Mg5Te4S (space group I-4m2, No. 119) was studied in r2SCAN+rVV10, where its BTE-calculated LTC along the a axis at 300 K using r2SCAN equals 8.63 W/(m K), its κ_L along b at 300 K (r2SCAN, phonon BTE) equals 8.63 W/(m K), its κ_L,c(300 K) from DFT (r2SCAN) + phonon BTE equals 5.59 W/(m K), its Λ_50 at 300 K (phonon BTE, r2SCAN) equals 87.9 nm, its isotropic average of the lattice thermal conductivity tensor at 300 K without isotopic disorder (phonon Boltzmann equation, r2SCAN meta-GGA) equals 7.90 W/(m K) and its four-phonon contribution to the total scattering rate of heat-carrying phonons at 300 K (BTE, r2SCAN) equals 16.0 %. Y2W2O7 (space group C2/m) was studied in HSE06, on the structure from r2SCAN+U, where its ε_∞ equals 6.17. Within r2SCAN+U, TiV3O9 (space group C2/m) is found to have a G of 54 GPa and a tensile modulus of 142 GPa. AlB2-type MnB2 (space group P6/mmm) was studied in r2SCAN, where its mean atomic volume equals 7.9 Å³ per atom. As measured, MnB2 (P6/mmm) has a volume of 7.92 Å³/atom (diffraction). Hf3Al3N (space group Fd-3m, No. 227) was studied in HSE06 (remark: without scattering by electrons; metallic, and in good metals electrons carry most of the heat; the lattice part leaves out scattering by electrons, so may be too high), where its phonon thermal conductivity along a at 300 K from the BTE with HSE06 force constants equals 5.68 W/(m K), its bb component of the lattice thermal conductivity tensor at 300 K (BTE with HSE06 force constants) equals 5.68 W/(m K), its HSE06 lattice thermal conductivity κ_lat in the c direction at 300 K from the phonon Boltzmann equation equals 5.68 W/(m K), its orientation-averaged phonon thermal conductivity at 300 K excluding phonon-isotope scattering (BTE with the HSE06 hybrid functional) equals 5.73 W/(m K) and its lattice thermal conductivity along the most conductive direction at 300 K from the Boltzmann transport equation with HSE06 equals 5.68 W/(m K). Within Boltzmann equation in r2SCAN, Cd3O2S (space group Cc) is found to have a κ_l,avg (300 K, phonon BTE, r2SCAN) of 3.76 W/(m K), a minimum principal component of κ_ph(300 K) from the BTE at the r²SCAN level of 3.41 W/(m K), a ratio of maximum to minimum directional lattice thermal conductivity at 300 K from the Boltzmann transport equation with the r2SCAN functional of 1.18, a mean relative phonon linewidth at 300 K (BTE, r2SCAN) of 1.57 % and a proportion of κ_L due to wave-like phonon tunnelling at 300 K (Boltzmann equation, r2SCAN) of 4.14 %. PtAg2 (space group Immm, No. 71) was studied in r2SCAN, where its formation energy from the elements equals -0.01 eV per atom. Within HSE06 with independent particles, at long wavelengths, Ba2ZnWO6 (space group Fm-3m) (wavelength: 589) is found to have a static refractive index (HSE06, independent-particle approximation) of 2.09 and a long-wavelength birefringence in the independent-particle approximation with HSE06 bands of 0.000. Within r2SCAN, Hf3Fe8Zn (space group R3m, No. 160) is found to have a G of 71 GPa and a tensile modulus of 183 GPa. K2MnCr2Se6 (space group C2/m, No. 12) was studied in r2SCAN, where its bulk modulus B equals 39 GPa. CaTi2SnO6 (space group Amm2, No. 38) was studied in G0W0@r2SCAN, before the exciton, where its calculated E_g (G0W0, no excitonic correction) equals 3.57 eV. MnFe2B4 (space group Immm) was studied in r2SCAN+rVV10, where its formation energy from the elements equals -0.29 eV per atom. Within r2SCANh, CuHg2BS4 (space group I-42m, No. 121) is found to have a calculated electronic band gap of 1.17 eV. Within r2SCAN+U, Sr6LaMn(BO3)6 (space group P-1, No. 2) is found to have a formation energy from the elements of -3.10 eV per atom. marcasite-type FeP2 (space group Pnnm) (temperature: 300) was studied in r2SCAN, where its κ_L along the highest-κ direction at 300 K (r2SCAN, BTE) equals 88.91 W/(m K), its isotropic average of the lattice thermal conductivity tensor at 300 K without isotopic disorder (phonon Boltzmann equation, r2SCAN meta-GGA) equals 82.57 W/(m K), its four-phonon contribution to the total scattering rate of heat-carrying phonons at 300 K (BTE, r2SCAN) equals 6.0 %, its Λ_50 at 300 K (phonon BTE, r2SCAN) equals 65.5 nm, its BTE-calculated LTC along the a axis at 300 K using r2SCAN equals 73.68 W/(m K) and its κ_L along b at 300 K (r2SCAN, phonon BTE) equals 75.39 W/(m K). Within r2SCAN, ThRh2In2 (space group Cmc2_1, No. 36) is found to have a mean atomic volume of 21.2 Å³ per atom.